First-principles data

[SCAN] alpha-quartz GeO2 [P3_121, #152]: lattice constant a = 4.968 Å, lattice constant c = 5.668 Å; vs observed: a = 4.987, c = 5.652 Å (α-quartz type, 299 K)
[PBEsol] half-Heusler TiCoSn: lattice constant a = 5.872 Å; vs observed: a = 5.997 Å (diffraction)